First-principles data

formula, space group, lab value, functional, remark, result
Rb2KScF6, R3, -, DFT-r2SCAN, -, formation energy per atom -3.54 eV atom⁻¹
La3BN4, Cmc21, -, DFT-r2SCAN, -, formation energy per atom -1.55 eV atom⁻¹
SrInSi, P63/mmc, -, DFT-r2SCAN, -, compression modulus 46 GPa
Li3Mo2N4, P3m1, -, DFT-r2SCAN, -, mass density 5.28 g/cm^3; crystal binding energy relative to isolated atoms 4.63 eV atom⁻¹; electronic DOS g(EF) 0.18 per eV per atom
TiFeSi, Ima2, -, DFT-PBE, -, formation energy per atom -0.74 eV atom⁻¹
Ce3Ga2B12, I4/mmm, -, DFT-r2SCAN, the magnetic order is undecided, total magnetic moment per atom 0.00 μB/atom
Tl3ScF6, C2/c, -, DFT-r2SCAN, -, formation energy per atom -2.87 eV atom⁻¹
NiMn3S4, Fmm2, -, r2SCAN+rVV10, -, calculated lowest direct bandgap 0.62 eV
RbCaSb, P4/nmm, -, DFT-r2SCAN, -, average volume per atom 41.1 A^3/atom
AgMgF3, R-3c, -, DFT-HSE06, -, total magnetic moment per atom 0.00 μB/atom
KNaSO4, I-4, KNaSO4 (P3m1): volume 13.96 Å³/atom (diffraction), DFT-r2SCAN, -, average volume per atom 15.9 A^3/atom
RhAsS, F-43m, "RhAsS (pyrite-type derivative): density 7.22 g/cm³ (298 K, X-ray density)", DFT-r2SCAN, -, mass density 6.81 g/cm^3; energy relative to the most stable decomposition products 509 meV per atom; crystal binding energy relative to isolated atoms 3.99 eV atom⁻¹; electronic DOS g(EF) 0.18 per eV per atom
BaAl2S4, Ama2, -, r2SCAN+rVV10, -, mass density 3.01 g/cm^3; energy relative to the most stable decomposition products 13 meV per atom; crystal binding energy relative to isolated atoms 4.87 eV atom⁻¹
GdPdCd, P-62m, volume 21.67 Å³/atom (diffraction), DFT-r2SCAN, -, average volume per atom 22.0 A^3/atom
KRh(PO4)2, C2/m, -, DFT-r2SCAN, -, total magnetic moment per atom 0.00 μB/atom
MgCoSi, P4/nmm, -, DFT-r2SCAN, -, total magnetic moment per atom 0.00 μB/atom
Sc2MgCo2, P4/mbm, -, DFT-PBE, -, total magnetic moment per atom 0.00 μB/atom
HfTi2Nb4P, Cmcm, -, DFT-r2SCAN, -, mass density 8.09 g/cm^3; crystal binding energy relative to isolated atoms 6.05 eV atom⁻¹; electronic DOS g(EF) 0.98 per eV per atom
Pd3BrCl5, Cm, -, r2SCAN+rVV10, -, mass density 4.53 g/cm^3; energy relative to the most stable decomposition products 41 meV per atom; crystal binding energy relative to isolated atoms 2.99 eV atom⁻¹
HgSnF6, R-3, -, optB86b-vdW, -, mass density 5.96 g/cm^3; energy relative to the most stable decomposition products -34 meV per atom
orthorhombic Ni2Si, -, "formation enthalpy -132 kJ/mol (anti-PbCl2 type, low-temperature form, 298 K)", DFT-PBE, -, formation energy per atom -0.55 eV atom⁻¹
PTeO4F, Cc, -, evGW0 from r2SCAN, -, minimum direct band gap (evGW0) 8.07 eV
EuWO2N, P4/mmm, -, DFT-r2SCAN, -, average volume per atom 12.4 A^3/atom
CuCoSc2O6, R3, -, r2SCAN+rVV10, -, mass density 5.07 g/cm^3; energy relative to the most stable decomposition products 70 meV per atom; crystal binding energy relative to isolated atoms 5.87 eV atom⁻¹